Calculated properties

Cl<sub>6</sub>CuNa<sub>2</sub>Pd in P2<sub>1</sub>/m, no. 11 by r2SCAN+rVV10 -> calculated least direct gap 0.80 eV
LiPd3 in Pm-3m by r2SCAN meta-GGA -> formation energy -0.2 eV per atom
Re2OsRh2Al4 in I4/mmm by r2SCAN meta-GGA -> formation energy -0.7 eV per atom
B<sub>2</sub>Co<sub>3</sub>Mn<sub>3</sub> in Amm2, no. 38 by r2SCAN meta-GGA -> net magnetic moment 1.7 μB per atom
CrNa<sub>2</sub>Se<sub>2</sub> in Cmc2<sub>1</sub>, no. 36 by DFT (PBE) -> volume 24 Å³ per atom
CsLiP<sub>2</sub>Si in I-4m2, no. 119 by r2SCAN+rVV10 -> density 3.45 g/cm³, energy above competing phases 78 meV/atom, cohesive energy 3.42 eV/atom
Rb2SnO3 in Cmcm by r2SCAN+rVV10 -> volume 19 Å³ per atom
W2Ni3Os3 in Pmn21 by DFT (PBE) -> net magnetic moment 0.0 μB per atom
Co<sub>2</sub>Fe<sub>5</sub>P in Cmcm, no. 63 by r2SCAN meta-GGA -> calculated band gap 0.0 eV
Gd2NiAs2 in P63/mmc by r2SCAN meta-GGA -> shear modulus 52 GPa, Young's modulus 133 GPa
F<sub>6</sub>K<sub>2</sub>NiPd in C2/m, no. 12 by r2SCAN+U (remark: the magnetic order is undecided) -> largest atomic moment 1.69 μB, magnetisation 0.08 T
CuMnCrO6 in P-1 by r2SCAN+U -> density 4.20 g/cm³
BaCu<sub>2</sub>S<sub>2</sub> in I4/mmm, no. 139 by DFT (PBE) -> net magnetic moment 0.0 μB per atom
Bi<sub>2</sub>S<sub>3</sub> in Pnma, no. 62 by r2SCAN+D4 -> volume 24 Å³ per atom [expt.: volume = 24.91 Å³/atom (diffraction)]
YFe2Ge3 in Cmmm by r2SCAN meta-GGA (remark: the magnetic order is undecided) -> largest atomic moment 2.30 μB, magnetisation 0.00 T, size of the spin polarisation at Fermi level 0.0 %, lead of parallel spins over the best other order -3 meV per magnetic atom
Cs3CoO3(O2) in P-1 by r2SCAN+U -> net magnetic moment 0.0 μB per atom
hexagonal Li<sub>2</sub>O<sub>2</sub> in P6<sub>3</sub>/mmc, no. 194 by derived from G0W0@HSE06 -> widening of HSE06's gap by G0W0 2.33 eV
Cl<sub>6</sub>LuTb in P-6, no. 174 by HSE06 hybrid DFT (remark: 4f levels left out) -> calculated band gap 5.3 eV
Ca<sub>2</sub>HfO<sub>4</sub> in P2<sub>1</sub>/c, no. 14, gap: HSE06, wavelength: 589, thickness: 500 by an independent-particle absorption spectrum (r2SCAN+rVV10, shifted to HSE06's gap) -> calculated height of the onset of absorption above the band gap 0.18 eV, spread of the onset of absorption between polarisations 0.18 eV, absorption coefficient at 589 nm 0.00 per μm, limiting solar efficiency of a film 500 nm thick 0.0 %, refractive index at 589 nm 1.91, birefringence at 589 nm 0.035
Ba2CrRuO6 in P-6m2 by r2SCAN+U -> volume 13 Å³ per atom
Cd<sub>2</sub>InK<sub>2</sub>P<sub>3</sub> in Amm2, no. 38 by HSEsol -> volume 31 Å³ per atom
KPb<sub>2</sub>S<sub>3</sub>Tl in Cc, no. 9 by r2SCAN+rVV10 -> volume 30 Å³ per atom
CeRh<sub>3</sub> in Pm-3m, no. 221 by DFT (PBE) -> formation energy -0.6 eV per atom
F<sub>5</sub>RbTi in P6<sub>3</sub>/m, no. 176 by r2SCAN+U -> calculated least direct gap 5.91 eV